Calculated properties

With PBEsol, we obtain for Pt5CuP [No. 123] (+1.2% uniaxial strain along [100]) a DOS within ~0.2 eV of E_F of 0.785 states/eV per atom, a strain energy of 0.852 meV per atom and a uniaxial stress σ (positive in tension) of 1.868 GPa.

Calculations on triclinic CaGe2O5 with GW (G0W0 from HSE06) yield a theoretical bandgap energy of 5.68 eV.

Calculations on LuPo (lutetium polonide) [No. 225] with HSE06 (remark: doubtful: it includes the strain energy of another functional's geometry) yield a heat of formation of -0.86 eV atom⁻¹.

When SrO (Fm-3m) is measured, the volume is 17.19 Å³/atom (298 K, diffraction). Calculations on rock-salt SrO [Fm-3m] with PET-OMAD-S (machine-learned potential) yield an atomic volume of 16.8 Å^3/atom.

With SevenNet-0 (machine-learned potential), we obtain for Y2LaScS6 [No. 12] a minimum optical phonon frequency ω_min at the Γ point (imaginary modes negative) of 60.04 cm^-1.

Calculations on ordered In0.2Ga0.8As [No. 8] with MACE-MPA-0 (machine-learned potential) yield a Θ_D (elastic) of 265.4 K.

Calculations on skippenite (Bi2Se2Te) [No. 166] (+2.4% uniaxial strain along [0001]) with HSE06+D3 yield an energy at which optical absorption first reaches 10 per micrometre of 1.864 eV, a R(589 nm) of 52.48 %, a RI at 589 nm of 5.872, an imaginary refractive index (589 nm) of 1.486, a RI at 193 nm of 0.924 and an imaginary refractive index (193 nm) of 1.610.

With MACE-MPA-0 (machine-learned potential), we obtain for Pd7In [No. 139] (at 2.5 GPa) an atomic volume of 15.7 Å^3/atom.

With LDA, we obtain for GeSe2 (germanium diselenide) [No. 122] (at 2 GPa) (remark: doubtful: it relaxed to a cell whose proportions differ from the given one's by over 8%) a conduction-band effective mass of 0.35 m_0.

Calculations on MgMoF6 [No. 163] (-0.8% biaxial strain in the (0001) plane) with HSE12s yield a total magnetic moment per atom of 0.25 μB/atom.

Calculations on CClN [No. 160] with HISS+SOC yield a theoretical bandgap energy of 8.14 eV.

As measured, CuZnInSe3 (alloy, F-43m) has a Debye temperature of 223 K (calorimetric, fit of Cp/T against T² below 6 K). Calculations on CuZnInSe3 [No. 8] with r²SCAN yield a Θ_D (elastic) of 247.2 K.

Experiment gives V2C (Pbcn) a volume of 10.99 Å³/atom (diffraction). With PBEsol, we obtain for V2C [P-3m1] an atomic volume of 10.7 Å^3/atom.

With BEEF-vdW, we obtain for MoAgCl6 [R-3] (+2% uniaxial strain along [1-100]) a total magnetic moment per atom of 0.12 μB/atom.

Calculations on SrCdYTaO6 [No. 216] with r²SCAN yield a theoretical bandgap energy of 2.51 eV.

With SevenNet-0 (machine-learned potential), we obtain for CsScCdF6 [P312] (remark: without LO-TO splitting) a highest-frequency Γ mode without LO–TO splitting of 449 cm^-1.